DFT results

With hybrid DFT (HSE06), we obtain for a Cd2 Hg1 S1 Se2(100) slab (I-4m2) (6.4 Å film) a CBM depth below vacuum of 4.06 eV.

With r2SCAN+rVV10, we obtain for a substitutional iron impurity at the titanium site (Fe<sub>Ti</sub>) in Au2 Ti1 (I4/mmm) (1 in 9) a D(E) averaged from about 0.4 eV below to about 0.4 eV above E<sub>F</sub> of 0.528 states/eV per atom, a spin polarization near the Fermi level of 21.48 %, a total magnetic moment per cell of 7.153 μ_B and a largest on-site spin moment of 3.460 μ_B.

Calculations on a neutral La-on-Mg antisite in MgLa7 (Fm-3m) (32-atom cell) with DFT-PBEsol yield a D(E) averaged from about 0.4 eV below to about 0.4 eV above E<sub>F</sub> of 1.361 states/eV per atom.

With DFT-PBEsol, we obtain for an Al2 Cu2 Zn1(100) slab (Pmmn) (4.1 Å film) a surface formation energy of 1.37 J/m².

With PET-OMAD-S (machine-learned potential), we obtain for a neutral platinum antisite on the tellurium site (Pt<sub>Te</sub>) (site 2 of 2) in ordered PtSe<sub>1.5</sub>Te<sub>0.5</sub> (P3m1) (36-atom cell, from the pure elements) (remark: doubtful: it includes the strain energy of another functional's geometry) a defect formation enthalpy ΔH<sub>f</sub> of 1.66 eV.

With DFT-PBEsol, we obtain for an In3 Pd1 Rh2 Y3(10-10) slab (P-62m) (12.9 Å film) an E<sub>vac</sub> − E<sub>F</sub> of 3.45 eV.

Calculations on Sc8Ge3BiTe4 (R-3m) with DFT (r2SCAN) yield a unit-cell parameter a of 8.142 Å and a unit cell dimension c of 20.20 Å.

With DFT-PBEsol, we obtain for La2Sb (Pnma) (remark: doubtful: it relaxed to a cell whose proportions differ from the given one's by over 8%) a mean atomic volume of 30.3 Å3/atom. Measurements on La2Sb (I4/mmm) find a volume of 32.32 Å³/atom (diffraction).